First-principles data

Pr$_3$Si$_2$ (space group #127); r2SCAN (remark: 4f moments left out; the magnetic order is undecided); magnetic moment 0.15 μB/atom
LaY$_{35}$Mo$_6$O$_{72}$ (space group #1); HSE06; calculated band gap with spin-orbit coupling 3.57 eV
Ti$_4$TaC$_4$ (space group #12); r2SCAN; magnetic moment 0.00 μB/atom
Fe2GeO4 (space group Fd-3m); r²SCAN+U; calculated gap's slope with the logarithm of the volume -2.85 eV; gap's slope with pressure 15.3 meV per GPa; calculated least direct gap's slope with the logarithm of the volume -2.89 eV; growth of the moments for 1% more volume 0.06 %
τ-Zr$_2$Ni$_{21}$B$_6$; r2SCAN; formation energy -0.36 eV/atom
(1 2 1) Dy$_3$Ni$_4$Si$_4$ surface (space group #71); RPBE; adsorption energy of whole N2 in RPBE -0.32 eV
(1 1 1) Zr$_4$Ru$_7$Ge$_6$ surface (space group #229); RPBE (remark: on (111), next to Ru and Zr); barrier to splitting adsorbed N2 in RPBE 1.35 eV; barrier to splitting gaseous N2 in RPBE 0.79 eV; energy of N2's fragments side by side in RPBE -0.97 eV; transition-state energy for splitting N2 in RPBE 0.793 eV
AlTi$_2$O$_4$ (space group #227); r²SCAN+U; calculated least direct gap 0.78 eV
GeSe2 (space group Fdd2); r2SCAN; formation energy -0.31 eV/atom [expt.: GeSe2 (phase not stated): formation enthalpy -93.2 kJ/mol (single crystal, 298.15 K, mean of two discrepant calorimetric methods, uncertainty 12 kJ/mol, fluorine combustion)]
YMoO$_3$ (space group #62), gap: HSE06, wavelength: 589, thickness: 500; r²SCAN+U with independent particles and HSE06's gap, at long wavelengths; long-wave refractive index by independent particles 2.26; long-wave birefringence by independent particles 0.084
CaAgZn (space group #12); OFR2; volume 21.2 Å³/atom
LaZnC (space group #12); PBEsol; density 6.17 g/cm³; energy above competing phases 44 meV/atom; states at Fermi level 0.76 per eV per atom
Bi$_2$CuFeO$_6$ (space group #14); r²SCAN+U; largest atomic moment 3.82 μB; magnetisation 0.30 T; lead of parallel spins over the best other order 96 meV per magnetic atom
BaGa$_2$As$_2$ (space group #14); r2SCAN; density 5.45 g/cm³; energy above competing phases -29 meV/atom; cohesive energy 3.50 eV/atom [expt.: BaGa2As2 (phase not stated): density 5.53 g/cm³ (200 K, calculated from X-ray cell)]
Ti$_2$FeRu$_4$RhB$_2$ (space group #10); r2SCAN; density 9.13 g/cm³; energy above competing phases -13 meV/atom; cohesive energy 6.29 eV/atom; states at Fermi level 0.38 per eV per atom
Sr$_4$AlTi$_2$NbO$_{12}$ (space group #139); r²SCAN+rVV10; formation energy -3.44 eV/atom
Ag$_2$PbGeSe$_4$ (space group #23); r²SCAN+rVV10; volume 24.8 Å³/atom
FeNi$_2$ (space group #71); r2SCAN; largest atomic moment 3.03 μB; magnetisation 1.50 T; size of the spin polarisation at Fermi level 55 %; lead of parallel spins over the best other order 61 meV per magnetic atom [expt.: FeNi2 (alloy, Fm-3m): saturation moment per atom 1.444 μB (2 K, SQUID)]
(0001) LuBiTe$_3$ surface (space group #160); r²SCAN+rVV10 (remark: may be polar); surface energy 0.23 J/m2
Mg4VO5 (space group I4/m), (001) surface; RPBE; adsorption energy of H by RPBE -0.29 eV
(0 0 1) Ca$_2$AgGa surface (space group #38); RPBE; adsorption energy of N by RPBE -0.72 eV
Cu$_2$CdSiTeSe$_3$ (space group #8); the study of doping limits (r²SCAN+rVV10, against HSE06's band edges); n-type doping limit below the conduction-band bottom 0.68 eV; p-type doping limit above the valence-band top 0.02 eV
Sn$_2$Sb$_2$Te$_5$ (space group #164); LDA; mean surface energy of the equilibrium shape 0.27 J/m²; share of the equilibrium shape on its main form of face 48 %; flatness of the equilibrium shape 2.214; elongation of the equilibrium shape 1; sphericity of the equilibrium shape 0.80; formation energy of a 5 nm particle -0.107 eV per atom
Pa$_{15}$NbN$_{16}$ (space group #229), spin polarization neglected; r2SCAN; calculated band gap 0.00 eV